DFT results

Q: What does DFT-PBEsol give for Bi_As (4-fold site) in La2Pd4As3Te (space group P-4m2) (16.7% Bi)?
A: The near-Fermi-level density of states (DOS, window half-width ≈ 0.4 eV) is 0.447 states/eV per atom.

Task: estimate the DFT-HSE06 result for K3LaBr6(11-20) (space group R-3) (12.4 Å film).
Answer: mean nearest-neighbour (NN) spacing 3.010 angstrom, film thickness t from the outermost nuclear positions 10.86 angstrom and minimum interatomic distance 2.838 angstrom

Task: estimate the DFT-r2SCAN result for La5As4Bi(11-20) (space group R-3m) (8.7 Å film).
Answer: calculated minimum direct band gap 0.362 eV

Q: What does TASK give for Fe2PdNi2(100) (space group P4/mbm) (6.7 Å film)?
A: The near-Fermi-level density of states (DOS, window half-width ≈ 0.2 eV) is 0.607 states/eV per atom, the spin polarization around the Fermi energy is -58.66 % and the largest atomic spin magnetic moment is 3.368 Bohr magnetons.

Q: What does DFT-r2SCAN give for RuAl2 (space group I4/mmm)?
A: The length of lattice vector a is 3.123 angstrom, the unit-cell edge length c is 8.433 angstrom, the ρ_calc is 6.261 g/cc, the mean nearest-neighbour (NN) spacing is 2.584 angstrom and the minimum interatomic distance is 2.584 angstrom.
As measured, RuAl2 (Fddd) has a density of 6.206 g/cm³ (X-ray).

Q: What does DFT-r2SCAN give for Y4SnSbSe2 (space group P2/m)?
A: The length of lattice vector a is 7.342 angstrom, the b is 4.258 angstrom, the unit-cell edge length c is 7.379 angstrom, the ρ_calc is 5.758 g/cc, the mean nearest-neighbour (NN) spacing is 2.990 angstrom and the angle β between the conventional lattice vectors a and c is 109.5 degrees.

Q: What does r²SCAN+SOC give for Ir3Rh3Pt2Al8 (space group Fmm2) (remark: doubtful: it includes the strain energy of another functional's geometry)?
A: The enthalpy of mixing ΔH_mix from the Pmmm end members Rh3PtAl4 and Ir3PtAl4 is 1.196 meV atom⁻¹.

Q: What does DFT-PBEsol give for SnPb2TeO4Br2 (space group Amm2)?
A: The E_f is -1.21 eV per atom.

Task: estimate the EAM (force field) result for Cu3Al2(10-11) (space group R-3m) (7.0 Å film).
Answer: surface energy σ 1.30 J/m^2

Task: estimate the rev-vdW-DF2 result for Hf2Zr2N3(001) (space group C2/m) (10.8 Å film).
Answer: near-Fermi-level density of states (DOS, window half-width ≈ 0.2 eV) 0.519 states/eV per atom

Task: estimate the DFT-HSE06 result for Ag2HgGeTe4(100) (space group I-42m) (12.7 Å film).
Answer: ionization energy 5.91 eV

Q: What does r²SCAN+SOC give for the (010) surface of HfTi7N4 (space group Imm2) (3.5 Å film)?
A: The calculated energy band gap is 0.00 eV.

Task: estimate the MACE-MPA-0 (machine-learned potential) result for Na2ThAs2 (space group P-3m1).
Answer: lowest zone-center optical phonon frequency (negative if imaginary) 102.8 1/cm

Q: What does vdW-DF-cx give for Pt4S3Se5 (space group Pm) (remark: doubtful: the gap is so narrow that the bands may be crossed or inverted)?
A: The calculated minimum direct band gap is 0.420 eV.

Task: estimate the r²SCAN+D3(BJ) result for neutral Te_S (site 2 of 4) in Mo4S4SeTe3 (space group Cm) (24-atom cell, from the pure elements).
Answer: E_f 1.08 eV

Task: estimate the SG4 result for InGa3AlP3As2 (space group C222).
Answer: E_f -0.29 eV per atom

Q: What does WC give for CaGa4O7 (space group C2/c) (remark: doubtful: it includes the strain energy of another functional's geometry)?
A: The E_f is -2.03 eV per atom.

Task: estimate the rVV10 result for ScTl5S4 (space group C2/m).
Answer: cell volume per atom 28.2 Å3/atom

Q: What does r²SCAN+rVV10 give for In4NP2As(010) (space group Cm) (10.1 Å film)?
A: The surface energy σ is 0.72 J/m^2.

Task: estimate the DFT-r2SCAN result for orthorhombic MnNiGe(010) (space group Pnma) (3.6 Å film).
Answer: surface energy σ 1.50 J/m^2

Task: estimate the HLE16 result for a sheet of Ga2TeSe (space group P63mc) (2 layers).
Answer: calculated energy band gap 1.36 eV
In the lab, GaTe0.5Se0.5 (alloy, monoclinic, C2/m) shows a band gap of 1.8 eV (nanostructure, photoluminescence).

Q: What does PET-OMat-S (machine-learned potential) give for LaPb(001) (space group I41/amd) (22.1 Å film)?
A: The surface energy σ is 0.47 J/m^2.

Task: estimate the r²SCAN+SOC result for Ca2Pd3Sb2(100) (space group C2/m) (5.0 Å film) (remark: doubtful).
Answer: near-Fermi-level density of states (DOS, window half-width ≈ 0.2 eV) 0.631 states/eV per atom

Task: estimate the HSE12+SOC result for Ga2PSb(11-20) (space group P3m1) (6.1 Å film).
Answer: EA 4.25 eV

Q: What does DFT-HSE06 give for Hg_Ag in CaAg2S2 (space group P-3m1) (1 in 18)?
A: The substitution energy is 1.27 eV.

Task: estimate the DFT-HSE06 result for Br_Te (site 2 of 4) in Cd5Hg3Se2Te6 (space group Pmm2) (1 in 12) (remark: doubtful: it includes the strain energy of another functional's geometry).
Answer: substitution energy 0.32 eV

Q: What does HISS give for Pd_Ni in monoclinic NiWO4 (25% Pd) (remark: not the ground state)?
A: The calculated largest energy gap near the Fermi level is 3.482 eV, the calculated HOMO-LUMO energy gap ΔEHL is 3.482 eV, the total magnetic moment per cell is 4 Bohr magnetons and the largest atomic spin magnetic moment is 1.789 Bohr magnetons.
Experimentally, undoped NiWO4 (wolframite, P2/c) has a band gap of 2.97 eV.

Q: What does DFT-PBEsol give for Sb_Ge (next to 1 S) in SnGe3S2Te2 (space group Pm) (1 in 12)?
A: The substitution energy is 0.56 eV.

Q: What does DFT-PBEsol give for a neutral Te vacancy (next to 6 Ge) in SnGe3SeTe3 (space group R3m) (32-atom cell, from the pure elements)?
A: The E_f is 2.40 eV.

Q: What does DFT-PBEsol give for USbS(100) (space group P4/nmm) (8.0 Å film)?
A: The work function Φ is 3.98 eV.

Task: estimate the GAM result for NaCl-type InSe.
Answer: compression modulus 36 GPa
Measurements on it find a bulk modulus of 51.2 GPa (rock-salt, high-pressure phase, equation of state extrapolated to zero pressure, powder XRD).

Task: estimate the DFT-HSE06 result for neutral Np_i in NpAs2 (space group P4/nmm) (24-atom cell) (remark: doubtful).
Answer: total magnetic moment per cell 26.73 Bohr magnetons